When a (110) film of NiFe (about 10 Å thick) is calculated with DFT (PBEsol), the lattice constant a is 3.489 Å, the lattice constant b is 3.534 Å, the mean distance to the nearest neighbour is 2.446 Å and the height between the outermost atoms is 8.716 Å.
When monoclinic WAsI (space group #6) is calculated with r2SCAN+D3(BJ), the lattice constant a is 6.242 Å, the lattice constant b is 3.429 Å, the lattice constant c is 13.21 Å, the density is 9.063 g/cm³, the mean distance to the nearest neighbour is 2.636 Å and the β of the conventional cell is 90.78 °.
We ran r2SCAN meta-GGA on a P atom occupying a C lattice site (PC) (site 2 of 3) in trigonal SiGe5C6 (space group #157) (1 in every 18 substituted) and found that its lattice constant a is 5.613 Å, its lattice constant c is 5.298 Å, its mean distance from the doped site to its 4 nearest neighbours is 2.229 Å and its change in volume per atom is 3.449 %.
When Si substituting for Al (next to 8 Al and 4 Cu) in CuAl3 (space group C2/m) (1 in 27) is calculated with DFT (PBEsol), the lattice constant a is 8.976 Å, the lattice constant b is 2.797 Å, the lattice constant c is 4.763 Å, the mean distance from the doped site to its 12 nearest neighbours is 2.759 Å and the change in volume per atom is -0.450 %.
We ran DFT (PBE) on tetragonal FeNi2 (space group #139) and found that its lattice constant a is 2.514 Å, its lattice constant c is 10.59 Å, its density is 8.598 g/cm³, its mean distance to the nearest neighbour is 2.503 Å and its shortest distance between two atoms is 2.503 Å. In experiments on FeNi2 (awaruite, Pm-3m), the density is 8.1 g/cm³ (natural mineral, specific gravity, minor Co, S and SiO2).
We ran rev-vdW-DF2 on an As atom occupying a Se lattice site (AsSe) in hexagonal ordered W0.5Mo0.5SeTe (space group #187) (1 in every 8 substituted) and found that its lattice constant a is 3.431 Å, its lattice constant c is 13.29 Å, its mean distance from the doped site to its 3 nearest neighbours is 2.559 Å and its change in volume per atom is -1.166 %.
When a N atom occupying an O lattice site (NO) (next to 1 Mg and 4 Zn) in trigonal Mg2ZnO3 (space group #164) (x_N = 16.7%) is calculated with r2SCAN meta-GGA, the lattice constant a is 3.448 Å, the lattice constant c is 13.00 Å, the mean distance from the doped site to its 5 nearest neighbours is 2.088 Å and the change in volume per atom is 0.585 %.
We ran DFT (PBEsol) on a Ni atom occupying a Cu lattice site (NiCu) in cubic NbCu2 (space group #227) (1 in every 16 substituted) and found that its lattice constant a is 6.830 Å, its mean distance from the doped site to its 6 nearest neighbours is 2.422 Å and its change in volume per atom is -0.375 %.
When a P atom occupying an O lattice site (PO) in corundum-type chromium sesquioxide (1 in every 24 substituted) is calculated with DFT (PBEsol), the lattice constant a is 4.890 Å, the lattice constant c is 13.85 Å, the mean distance from the doped site to its 4 nearest neighbours is 2.170 Å and the change in volume per atom is 2.497 %.
When a Mo atom occupying a Ta lattice site (MoTa) in half-Heusler TaRuSb (1 in every 8 substituted) is calculated with DFT (PBEsol), the lattice constant a is 6.115 Å, the mean distance from the doped site to its 4 nearest neighbours is 2.629 Å and the change in volume per atom is -0.407 %.
We ran DFT (PBEsol) on a Cl atom occupying a Se lattice site (ClSe) in a sheet of GePtS2Se2 (1 in every 12 substituted) and found that its lattice constant a is 3.526 Å, its lattice constant b is 6.138 Å, its height between the outermost atoms is 2.962 Å, its mean distance from the doped site to its 3 nearest neighbours is 2.565 Å and its change in area per atom is -0.334 %.
When a Hf atom occupying a Ta lattice site (HfTa) in monoclinic scandium orthotantalate (space group #7) (1 in every 4 substituted) is calculated with DFT (PBEsol), the lattice constant a is 5.077 Å, the lattice constant b is 5.062 Å, the lattice constant c is 5.176 Å, the mean distance from the doped site to its 7 nearest neighbours is 2.126 Å and the change in volume per atom is 1.611 %.
We ran DFT (PBEsol) on As substituting for Si in WGeSi (space group P4/nmm) (1 in 8) and found that its lattice constant a is 3.260 Å, its lattice constant c is 8.052 Å, its mean distance from the doped site to its 10 nearest neighbours is 2.668 Å and its change in volume per atom is 0.984 %.
When hexagonal ScAuGe (space group #186) is calculated with DFT (PBE), the lattice constant a is 4.368 Å and the lattice constant c is 6.905 Å. Experimentally, it has a = 4.308 Å (Guinier powder X-ray diffraction).
When S substituting for I in LiI (space group P63mc) (1 in 18) is calculated with DFT (PBEsol), the lattice constant a is 4.517 Å, the lattice constant c is 7.113 Å, the mean distance from the doped site to its 4 nearest neighbours is 2.453 Å and the change in volume per atom is -2.373 %.
We ran DFT (PBEsol) on Lu substituting for Be in BeS2 (space group Cccm) (under +4.5% of biaxial strain in the (001) plane, 25% Lu) and found that its lattice constant a is 5.630 Å, its lattice constant b is 7.823 Å, its lattice constant c is 6.450 Å, its mean distance from the doped site to its 4 nearest neighbours is 2.490 Å and its change in volume per atom is 8.852 %.
When hexagonal TaNb2N3 (space group #187) is calculated with DFT (PBE), the lattice constant a is 2.953 Å and the lattice constant c is 8.653 Å.
When orthorhombic titanium orthosilicate (space group #65) (biaxially strained by -2% in the ordered crystal's own (001) plane) is calculated with DFT (PBE), the lattice constant a is 6.170 Å, the lattice constant b is 6.233 Å and the lattice constant c is 2.840 Å.
When a W atom occupying a Mo lattice site (W_Mo) in hexagonal MoVS4 (space group #187) (1 in every 4 substituted) is calculated with PBE+D3(BJ), the lattice constant a is 3.144 Å, the lattice constant c is 11.82 Å, the mean distance from the doped site to its 6 nearest neighbours is 2.398 Å and the change in volume per atom is 0.080 %.
When an I atom occupying a Te lattice site (ITe) (6-fold site) in monoclinic Sb2SeTe2 (space group #12) (1 in every 12 substituted) is calculated with PBE+D3(BJ), the lattice constant a is 7.279 Å, the lattice constant b is 4.264 Å, the lattice constant c is 19.42 Å, the mean distance from the doped site to its 6 nearest neighbours is 3.272 Å and the change in volume per atom is 0.813 %.
When chalcopyrite CGSe ((001) biaxial strain, ε∥ = +0.75%) is calculated with DFT-LDA, the lattice constant a is 5.565 Å and the lattice constant c is 10.86 Å. In the lab, unstrained CuGaSe2 (chalcopyrite, I-42d) shows a = 5.614, c = 11.03 Å (298 K).
When a Mg atom occupying a Ga lattice site (MgGa) in zincblende gallium monophosphide (x_Mg = 25%) is calculated with DFT (PBE), the lattice constant a is 5.588 Å, the mean distance from the doped site to its 4 nearest neighbours is 2.498 Å and the change in volume per atom is 4.533 %.
When rhombohedral ordered Ga0.4Al0.6As0.8Sb0.2 (space group #160) is calculated with DFT (PBEsol), the lattice constant a is 4.074 Å, the lattice constant c is 49.91 Å, the density is 4.457 g/cm³, the mean distance to the nearest neighbour is 2.470 Å and the shortest distance between two atoms is 2.446 Å.
When rhombohedral TiGePTe2 (space group #160) is calculated with PBE+D3(BJ), the lattice constant a is 3.593 Å, the lattice constant c is 29.79 Å, the density is 6.083 g/cm³, the mean distance to the nearest neighbour is 2.650 Å and the mean spacing of the layers is 9.928 Å.
We ran DFT (PBEsol) on Sb substituting for Ge in GeSiO4 (space group P-421m) (1 in 4) and found that its lattice constant a is 4.377 Å, its lattice constant c is 5.714 Å, its mean distance from the doped site to its 6 nearest neighbours is 2.047 Å and its change in volume per atom is 5.832 %.
When Hf2Ti4C3N3 (space group C2) is calculated with r2SCAN meta-GGA, the lattice constant a is 5.387 Å, the lattice constant b is 9.310 Å and the lattice constant c is 5.388 Å.
We ran DFT (PBEsol) on trigonal Mg6S5Se (space group #156) and found that its lattice constant a is 4.033 Å and its lattice constant c is 19.69 Å.
When an In atom occupying a W lattice site (InW) (site 3 of 3) in orthorhombic TaW3S8 (space group #25) (1 in every 6 substituted) is calculated with r2SCAN+D3(BJ), the lattice constant a is 3.281 Å, the lattice constant b is 12.19 Å, the lattice constant c is 5.692 Å, the mean distance from the doped site to its 6 nearest neighbours is 2.555 Å and the change in volume per atom is 4.035 %.
When P substituting for B (site 1 of 3) in hP12-WB2 (space group P63/mmc) (1 in 32) is calculated with DFT (PBEsol), the lattice constant a is 3.015 Å, the lattice constant c is 14.03 Å, the mean distance from the doped site to its 3 nearest neighbours is 1.997 Å and the change in volume per atom is 1.334 %.
When a Si atom occupying a P lattice site (SiP) (site 2 of 2) in monoclinic ordered Ta0.5Nb0.5P (space group #7) (x_Si = 12.5%) is calculated with DFT (PBEsol), the lattice constant a is 4.713 Å, the lattice constant b is 4.715 Å, the lattice constant c is 6.103 Å, the mean distance from the doped site to its 6 nearest neighbours is 2.556 Å and the change in volume per atom is 0.762 %.
We ran DFT (PBE) on Ga substituting for Pb in PbSnSSe (space group Pmm2) (12.5% Ga) and found that its lattice constant a is 4.216 Å, its lattice constant b is 6.002 Å, its lattice constant c is 4.385 Å, its mean distance from the doped site to its 6 nearest neighbours is 2.987 Å and its change in volume per atom is -1.823 %.
We ran DFT (PBE) on C substituting for B (site 3 of 3) in NbW3B4 (space group Amm2) (1 in 12) and found that its lattice constant a is 6.184 Å, its lattice constant b is 3.209 Å, its lattice constant c is 8.578 Å, its mean distance from the doped site to its 2 nearest neighbours is 1.821 Å and its change in volume per atom is -0.433 %.